Computed values

formula; space group; case; theory; remark; result; expt.
Mg3Hf4Zr2; P-1, no. 2; -; PET-MAD-S 1.6 (machine-learned potential); -; minimum optical phonon frequency ω_min at the Γ point (imaginary modes negative) 74.69 cm-1; -
Mg2Pd3Sb; P-3m1, no. 164; -; PET-OMAD-S (machine-learned potential); without LO-TO splitting; highest-frequency Γ mode without LO–TO splitting 266 cm-1; -
Ti3In; I4/mmm, no. 139; [001] axis strained by +2%, remaining dimensions unchanged; DFT (LDA); -; minimum optical phonon frequency ω_min at the Γ point (imaginary modes negative) 124.4 cm-1; -
BaCoIrCu; Cm, no. 8; -; HISS; doubtful; V/N 22.5 Å³/atom; -
Mg4STe3; P3m1, no. 156; -; DFT (PBEsol); -; "c13 28.96 GPa; c33 60.07 GPa; c44 10.19 GPa; Poisson's ratio νH in the Hill approximation 0.363; aggregate compressional wave velocity VP 3.959 km s⁻¹; transverse sound velocity vt of the polycrystalline aggregate 1.837 km s⁻¹"; -
BiAlO2S; P4mm, no. 99; -; DFT (LDA); -; "ε∞ (isotropic average) 6.902; orientationally averaged refractive index in the long-wavelength limit 2.627; optical anisotropy Δn (ne − no) -0.424; minimum optical phonon frequency ω_min at the Γ point (imaginary modes negative) 133.8 cm-1"; -
Hg3ZnTe4; Amm2, no. 38; P = 4 GPa; hybrid DFT (HSE06); -; theoretical Eg^dir 0.603 eV; -
SnGe4C; I-4m2, no. 119; -; DFT (LDA); doubtful: the cell is unstable against strain in DFT; "c44 58.74 GPa; Poisson's ratio νH in the Hill approximation 0.290; HV (empirical estimate) 6.268 GPa; aggregate compressional wave velocity VP 4.846 km s⁻¹; transverse sound velocity vt of the polycrystalline aggregate 2.636 km s⁻¹; Debye temperature ΘD from the average sound velocity 325.2 K"; -
PbTi2O5; Pmmn, no. 59; P = 4.5 GPa; DFT (r2SCAN); without LO-TO splitting; highest-frequency Γ mode without LO–TO splitting 786 cm-1; -
wolframite-type InVO4; P2/c, no. 13; ε_biax = -3% in the (001) plane; DFT (PBEsol); without LO-TO splitting; highest-frequency Γ mode without LO–TO splitting 844 cm-1; unstrained InVO4 (Cmcm): highest zone-centre phonon = 918 cm⁻¹ (Raman)
Fr2KH3; I4/mmm; -; DFT (PBEsol); -; compression modulus 10 GPa; -
Si7C; I-42m, no. 121; P = 2.5 GPa; DFT (r2SCAN); without LO-TO splitting; highest-frequency Γ mode without LO–TO splitting 712 cm-1; -
Cd2ICl5; C2, no. 5; -; DFT (PBEsol); -; "ρ_calc 3.136 g/cc; mean distance to the closest neighbouring atom 2.477 Å; cell parameter a 11.73 Å; lattice parameter b 6.065 Å; c lattice constant 9.065 Å; interaxial angle β in the conventional cell 119.7 deg"; -
SrTa2S5O; Cm, no. 8; uniaxial strain ε = +2% along [001]; DFT (r2SCAN); -; "strain energy Es 1.112 meV per atom; uniaxial stress (tension positive) 0.809 GPa"; -
AlZr2Au3; P4/mmm, no. 123; same cell size and shape as MgZr2Au3; DFT (LDA); -; D(E) averaged from about 0.2 eV below to about 0.2 eV above EF 0.722 states/eV per atom; -
Mg4Hg2Te3S3; P1, no. 1; -; DFT (PBEsol); -; V/N 28.2 Å³/atom; -